Calculated properties

formula	space group	system	functional	remark	atomic volume [A^3/atom]	expt.
Cu2SiSe4	I-42m	+0.8% biaxial strain in the (110) plane	SevenNet-0 (machine-learned potential)	-	23.0	-
C₃H₂F₆O₄S₂	P2₁	under 1 GPa pressure	HSE06+D3	-	11.7	C3H2F6O4S2 (P21) at ambient pressure: volume = 13.13 Å³/atom (294 K, diffraction)
SiH3F	P21/c	-	PET-OMat-S+D3(BJ) (machine-learned potential)	-	13.4	-
C7H8S	P21	-	r2SCAN+D4	-	10.4	-
vanadium oxydibromide	Immm	NM calculation	r2SCAN+D3(BJ)	-	20.1	-
Mo₅Ti₃	P4/mmm	biaxially strained by -2.4% in the (110) plane	EAM (force field)	-	15.7	-
C₁₀H₁₀Br₄	P2₁/c	under 2 GPa pressure	rVV10	-	11.2	C10H10Br4 (P21/c) at ambient pressure: volume = 12.87 Å³/atom (298 K, diffraction)
Ca₂Si₃O₈	C2/m	-	HSE	-	10.4	-
ordered ZrVS₃.₅Se₀.₅	Cm	-	r²SCAN	-	21.4	-
In₇NAs₃P₃	R3m	-	MACE-MPA-0 (machine-learned potential)	-	26.2	-
TaMo₂TiTe₈	P6̄m2	-	rev-vdW-DF2	-	26.1	-
HgCd₂Mg₃Se₆	P3m1	under 4 GPa pressure	GGA-PBEsol	-	25.4	-
Co₅O₈	F4̄3m	-	r2SCAN+rVV10	-	9.6	-
xenon	Fm3̄m	under 8 GPa pressure	PET-OMat-S+D3(BJ) (machine-learned potential)	-	35.6	-
Sc₂AsTe	R3̄m	uniaxial strain ∥ [112̄0]: +2%	HSE	-	22.9	-
ZrPt₈	I4/mmm	-	r²SCAN	-	15.8	-
U₂PN₂	P3̄m1	-	OFR2	doubtful	16.1	-
Ga5Sb3As2	C2	-	DFT-LDA	-	25.4	-
Ti₃S₄SeTe	P3m1	under 4 GPa pressure	GFN1-xTB (tight binding)	doubtful: it relaxed to a cell whose proportions differ from the given one's by over 8%	16.7	-
Ga₂Ba₃O₆	I4/mmm	-	GGA-PBEsol	-	15.2	-
Ta₂Sn₃Zr₃N₂	Fmmm	-	GGA-PBEsol	-	18.0	-
CsVCl6	C2/m	-	HSE	-	33.6	-
AlTlPo₂	I4/mcm	biaxially strained by +4.5% in the (001) plane	GGA-PBEsol	-	33.6	-
ordered Hf₂In₀.₅Al₀.₅	Cmmm	-	GAM	-	21.2	-